DFT results

G0W0@r2SCAN (with r2SCAN's spin-orbit coupling added) run on Bi3ScO6 (R-3) finished: calculated Eg,dir − Eg (G0W0+SOC) = 0.13 eV
r²SCAN run on Tl2HgSnS4 (I-42m) finished: calculated energy gap = 1.34 eV
r²SCAN run on Sc4Ni3Si (Pmm2) finished: calculated density = 4.72 g/cc, signed distance to the hull of all other phases (positive above) = 53 meV per atom, crystal binding energy relative to isolated atoms = 4.89 eV/atom, DOS at EF = 0.89 per eV per atom
r²SCAN run on GdNi3 (R-3m) finished: cell volume per atom = 14.3 Å3/atom [lab value: volume 14.70 Å³/atom (diffraction)]
rev-vdW-DF2 run on GeSi2As3 (C2/m) finished: cell volume per atom = 23.2 Å3/atom
r²SCAN run on Ti2MoIr (Fm-3m) finished: rigidity modulus = 91 GPa, Young's modulus E = 240 GPa
HSE run on Ag2HfS3 (Cmce) finished: calculated energy gap = 1.96 eV
PBEsol+DMFT at 600 K run on BaMnSnS4 (Fdd2) finished: proportion of states on the magnetic ions at that gap's poorer edge = 2 %
r²SCAN run on YCo2B6 (Immm) finished: rigidity modulus = 150.8 GPa, Young's modulus E = 374 GPa
G0W0 with the Bethe-Salpeter equation (from r2SCAN) run on Sr2TeF2 (P-3m1) finished: calculated optical energy gap from BSE on top of G0W0 = 3.17 eV, lowest direct exciton energy (G0W0+BSE) = 3.20 eV, calculated Eb of the optical-gap exciton = 0.39 eV
r²SCAN run on CoHf2N2 (I4/mmm) finished: calculated density = 12.69 g/cc, signed distance to the hull of all other phases (positive above) = -22 meV per atom, DOS at EF = 0.18 per eV per atom
HSE06+D3 run on phosphoryl dibromide fluoride (P2_1/c) finished: cell volume per atom = 23.8 Å3/atom
r²SCAN run on Ba2CoH6 (Fm-3m), (551)-oriented surface finished: surface energy γ = 0.57 J m-2
the RPA on the bulk modulus (on r2SCAN's orbitals) run on YPtCu (Pnma) finished: B0 (RPA) = 128 GPa
r²SCAN run on Al5Si (Cmmm) finished: calculated density = 2.91 g/cc, signed distance to the hull of all other phases (positive above) = 96 meV per atom, crystal binding energy relative to isolated atoms = 3.68 eV/atom, DOS at EF = 0.36 per eV per atom
r2SCAN+rVV10 run on CaIn2P2 (P6_3/mmc) finished: cell volume per atom = 24.5 Å3/atom [lab value: volume 24.39 Å³/atom (90 K, diffraction)]
r²SCAN run on C36 NbZn2 (P6_3/mmc), (11-20)-oriented surface finished: work function φ = 4.41 eV
r²SCAN run on Zr2CoCuSn2 (P3m1), (10-13)-oriented surface finished: surface energy γ = 1.68 J m-2
G0W0@r2SCAN run on bridgmanite (magnesium metasilicate) finished: minimum direct G0W0 band gap (r2SCAN starting point) = 9.62 eV, minimum direct gap minus fundamental gap from G0W0 on top of r2SCAN = 0.09 eV [lab value: MgSiO3 (enstatite, Pbca): band gap 8.8 eV (300 K, normal-incidence specular reflectance)]
the RPA on the spins' coupling (on r2SCAN+U's orbitals) run on Mn(BF4)2 (Pnma) (remark: too small to rank the orders) finished: E_AFM − EFM (RPA) = 0.0 meV per magnetic atom
HSE run on Na2Sc2Sb2O (I4/mmm) finished: calculated smallest direct band-gap energy Eg,dir = 0.15 eV
HSE run on MgAlH5 (C222_1) finished: calculated energy gap = 4.39 eV
r²SCAN run on LiBaSb (P6_3/mmc) finished: formation energy from the elements = -1.15 eV/atom
r²SCAN run on Cu2MnAl Heusler alloy finished: cell volume per atom = 12.9 Å3/atom [lab value: volume 13.17 Å³/atom (diffraction)]
r²SCAN run on rubidium diselenite (P1) finished: rigidity modulus = 6 GPa, Young's modulus E = 15 GPa
HSE run on BiMoO4 (Cmcm) finished: calculated energy gap = 0.00 eV
r²SCAN run on RbGeH (P2_1/m) finished: cell volume per atom = 25.4 Å3/atom
r²SCAN run on ZnGaAsS (R3m) finished: bulk modulus B0 = 74 GPa
r²SCAN run on AsTe (Fm-3m) finished: calculated density = 6.55 g/cc, signed distance to the hull of all other phases (positive above) = 152 meV per atom, crystal binding energy relative to isolated atoms = 2.42 eV/atom, DOS at EF = 0.48 per eV per atom
r²SCAN run on V5SiC2 (Cmcm) finished: bulk modulus B0 = 231 GPa
r²SCAN run on Na2Ca3Al2F14 (I2_13) finished: cell volume per atom = 12.6 Å3/atom [lab value: volume 12.85 Å³/atom (diffraction)]
r²SCAN run on calcium iron arsenide (I4/mmm), (001)-oriented surface finished: work function φ = 1.77 eV [lab value: work function 2.7 eV (122-type iron arsenide, (001) face, photoemission spectroscopy)]